When K2NbSbO6 in Fm-3m is calculated with DFT (PBE), the calculated least direct gap is 2.09 eV.
We ran HSE06 hybrid DFT on α-PbO2-type MnF2 and found that its calculated least direct gap is 5.03 eV. In experiments on MnF2 (rutile, P42/mnm), the band gap is 9.0 eV.
We ran r2SCAN meta-GGA on Li2MnSnS4 in Pc and found that its calculated least direct gap is 2.32 eV.
We ran r2SCAN meta-GGA on YCrO2S in Imma and found that its calculated least direct gap is 1.32 eV.
When Rb2Sr2W2O9 in P-3m1 is calculated with r²SCANh, the calculated least direct gap is 3.64 eV, the calculated band gap with spin-orbit coupling is 3.52 eV, the density is 6.49 g/cm³ and the energy above competing phases is 44 meV/atom.
When DyCu3S3 in R-3 is calculated with r2SCAN meta-GGA (remark: 4f levels left out), the calculated least direct gap is 1.74 eV. Experiment gives DyCu3S3 (trigonal, P-3) a band gap of 1.6 eV (conductivity).
We ran r²SCAN+rVV10 on CsRb4Br5 in I4/mmm and found that its calculated least direct gap is 4.82 eV.
We ran HSE06 hybrid DFT on LaBiAl2O6 in Imm2 and found that its calculated least direct gap is 5.00 eV, its density is 7.57 g/cm³ and its energy above competing phases is 43 meV/atom.
We ran HSEsol on AgGaSnSe4 in I-4 and found that its calculated least direct gap is 1.82 eV, its density is 5.50 g/cm³ and its energy above competing phases is 5 meV/atom. In experiments on AgGaSnSe4 (tetragonal), the density is 5.419 g/cm³ (calculated from X-ray cell).
We ran r2SCAN meta-GGA on KRa2IO6 in R-3 and found that its calculated least direct gap is 3.63 eV.
When HgSnBr2F4 in I-4m2 is calculated with HSE06 hybrid DFT, the calculated least direct gap is 1.83 eV.
When BeSiN2 in P3m1 is calculated with HSE06 hybrid DFT, the calculated least direct gap is 5.37 eV.
We ran HSE06 hybrid DFT on RbLuTe2 in P63/mmc and found that its calculated least direct gap is 2.52 eV.
When Li2SrAs2 in I4/mmm is calculated with HSEsol, the calculated least direct gap is 0.96 eV, the density is 4.20 g/cm³ and the energy above competing phases is -9 meV/atom.
When Na4Li11Nb5O20 in P2/c is calculated with HSE06 hybrid DFT, the calculated least direct gap is 5.72 eV, the density is 3.97 g/cm³ and the energy above competing phases is 10 meV/atom.
We ran r2SCAN meta-GGA on HgPdF4 in P21/c and found that its calculated least direct gap is 1.06 eV.
When Sr3V2O8 in R-3m is calculated with HSE06 hybrid DFT, the calculated least direct gap is 5.48 eV. In the lab, it shows a band gap of 3.45 eV (powder, 295 K, UV-visible diffuse reflectance).
We ran HSE06 hybrid DFT on LaBi2O4Br in P4/mmm and found that its calculated least direct gap is 2.85 eV.
When paratellurite (TeO2) is calculated with HSE06 hybrid DFT, the calculated least direct gap is 4.25 eV. As measured, TeO2 (P41212) has a smallest direct gap of 3.79 eV (alpha-TeO2 (paratellurite), powder, diffuse reflectance spectroscopy).
When BaCaI4 in P212121 is calculated with HSEsol, the calculated least direct gap is 4.63 eV, the density is 4.62 g/cm³ and the energy above competing phases is 54 meV/atom.
When LiZnVO4 in Imma is calculated with HSE06 hybrid DFT, the calculated least direct gap is 4.31 eV.
When Fe3VO6 in P-1 is calculated with r²SCAN+U, the calculated least direct gap is 1.27 eV.
We ran HSE06 hybrid DFT on rhombohedral CaUO4 and found that its calculated least direct gap is 4.13 eV.
We ran HSE06 hybrid DFT on BaCa(CO3)2 in R-3m and found that its calculated least direct gap is 5.92 eV, its density is 3.47 g/cm³ and its energy above competing phases is 24 meV/atom. Experiment gives BaCa(CO3)2 (alstonite) a density of 3.71 g/cm³.